Computed values

Calculations on matlockite (PbFCl) in P4/nmm (at 6 GPa) with GW (G0W0@PBE) yield a computed E_gap of 5.06 eV. In experiments on PbFCl (P4/nmm) at ambient pressure, the band gap is 5.2 eV (single crystal, reflection spectroscopy).